DFT results

According to r2SCAN+U, monoclinic cadmium cobalt oxide CdCo₄O₈ [C2/m, monoclinic] has an average volume per atom of 11.3 A^3/atom. At the r2SCAN+rVV10 level, CsRb4I5 [R-3m] shows an average volume per atom of 50.1 A^3/atom. At the r2SCAN+rVV10 level, Cs3TeO4Cl [P-43m] shows an average volume per atom of 29.4 A^3/atom. At the r²SCAN level, tetragonal Rh-Ir-Pt compound RhIrPt₂ [P4mm, tetragonal] shows an average volume per atom of 14.6 A^3/atom. At the r²SCAN level, monoclinic Pt-Au compound Pt₃Au₅ [P2/m, monoclinic] shows an average volume per atom of 16.8 A^3/atom. According to r²SCAN, monoclinic Ba-Cu-Au compound Ba₃Cu₂Au₄ [C2/m, monoclinic] has an average volume per atom of 27.2 A^3/atom. According to r2SCAN+U, monoclinic Cr(Se₂O₅)(HSeO₃) [P2₁/c, monoclinic] has an average volume per atom of 13.7 A^3/atom. According to r²SCAN, rhombohedral Mg-Zn-In compound Mg₆ZnIn₁₂ [R-3, rhombohedral] has an average volume per atom of 23.9 A^3/atom. According to r2SCAN+U, rhombohedral cesium manganese zirconium oxide Cs₂MnZr₃O₈ [R3m, rhombohedral] has an average volume per atom of 18.8 A^3/atom. According to r²SCAN, tetragonal CaZnSbF [P4/nmm, tetragonal] has an average volume per atom of 19.9 A^3/atom. According to r2SCAN+rVV10, rhombohedral indium zirconium telluride InZr₄Te₈ [R-3m, rhombohedral] has an average volume per atom of 32.6 A^3/atom. At the r2SCAN+rVV10 level, orthorhombic Cs₂MnSiSe₄ [Fddd, orthorhombic] shows an average volume per atom of 33.4 A^3/atom. At the r²SCAN level, rhombohedral nickel gold arsenide Ni₃AuAs₈ [R-3, rhombohedral] shows an average volume per atom of 16.8 A^3/atom. At the r²SCAN level, orthorhombic Zr₃NiIr₂In₂Al [Amm2, orthorhombic] shows an average volume per atom of 17.9 A^3/atom. According to r²SCAN, tetragonal Y-Zr-In compound Y₃ZrIn₄ [P4/mmm, tetragonal] has an average volume per atom of 25.4 A^3/atom. According to r²SCAN, δ-Pu [Fm-3m, cubic] has an average volume per atom of 23.8 A^3/atom. In experiments on it, the volume is 24.89 Å³/atom (diffraction). According to r2SCAN+rVV10, trigonal lead lanthanum iodide Pb₂La₄I₃ [P-3m1, trigonal] has an average volume per atom of 38.3 A^3/atom. According to r²SCAN, monoclinic Ti₃Te₂Se₂ [C2/m, monoclinic] has an average volume per atom of 22.4 A^3/atom. At the r²SCAN level, tetragonal yttrium iron platinum silicide Y₂FePt₃Si₄ [P-4m2, tetragonal] shows an average volume per atom of 16.8 A^3/atom. At the r²SCAN level, orthorhombic Ir-In compound Ir₂In₃ [Immm, orthorhombic] shows an average volume per atom of 19.1 A^3/atom. At the r²SCAN level, monoclinic Pt-Zn compound Pt₃Zn₁₀ [Cm, monoclinic] shows an average volume per atom of 14.3 A^3/atom. According to r2SCAN+rVV10, orthorhombic bismuth telluride Bi₂Te₃ [Fmm2, orthorhombic] has an average volume per atom of 35.9 A^3/atom. As measured, Bi2Te3 (R-3m) has a volume of 33.95 Å³/atom (diffraction). At the r²SCAN level, WNi3 [I4/mmm] shows an average volume per atom of 11.6 A^3/atom. At the r2SCAN+rVV10 level, Cs2AmBr5 [Pnma] shows an average volume per atom of 39.1 A^3/atom.